Computed values

| Crystal | Space group | Method | Volume per atom [Å³ per atom] | measured |
|---|---|---|---|---|
| MgAg6Al | P-6m2 | MACE-MPA-0 (machine-learned potential) | 17.5 | - |
| 2H-silver aluminum oxide | - | MACE-MPA-0 (machine-learned potential) | 11.5 | volume 11.09 Å³/atom (diffraction) |